rhombohedral AcHAt2 (R3m, rhombohedral) | r2SCAN+rVV10 | calculated smallest direct gap: 3.52 eV | calculated SOC-corrected band gap: 2.81 eV | calculated minimum direct band gap with spin-orbit coupling: 2.81 eV
monoclinic AuSBr (P21/c, monoclinic) | r2SCAN+rVV10 | calculated smallest direct gap: 1.32 eV | calculated SOC-corrected band gap: 1.22 eV
trirutile CoTa2O6 | r2SCAN+U | calculated smallest direct gap: 3.17 eV | calculated SOC-corrected band gap: 3.13 eV; vs experiment: band gap 3.22 eV (trirutile, powder, UV-Vis diffuse reflectance), optical gap 3.22 eV (taking the gap as direct, at an unstated temperature, by diffuse reflectance, on a powder)
tetragonal magnesium nickel oxide (MgNiO2) (I41/amd, tetragonal) | r2SCAN+U | calculated smallest direct gap: 4.05 eV